Calculated properties

tetragonal Zr2CaBaO6 (P4/mmm, #123), at the lattice parameters of BaSrZr2O6 / HSE06@PBE / calculated band gap 5.10 eV
monoclinic zirconium titanate (P21, #4) / DFT (PBE) / calculated band gap 2.59 eV; vs lab value: ZrTiO4 (alloy, Pbcn): band gap 3.65 eV (diffuse reflectance at room temperature)
GaS (R3m) / GW (G0W0@PBEsol) / calculated band gap 2.30 eV; vs lab value: GaS (3-layer polytype, R3m): band gap 2.53 eV (nanostructure, optical)
tetragonal TiCa2SiO6 (P4/mmm, #123), P4/mmm chemical order, 33% hetero-pairs / RPBE / calculated band gap 1.74 eV
hexagonal Pb4CuP3 (P-6m2, #187), external pressure of 1 GPa / revTPSS / calculated band gap 0.00 eV
trigonal HgPt2Te3 (P-3m1, #164) / DFT (PBEsol) / calculated band gap 0.00 eV
tetragonal Mg2SSe (P-4m2, #115) / HSEsol / calculated band gap 3.72 eV
monoclinic NbSbO5 (Cc, #9), (001) biaxial strain, ε = -1.6% / DFT (PBE) / calculated band gap 2.21 eV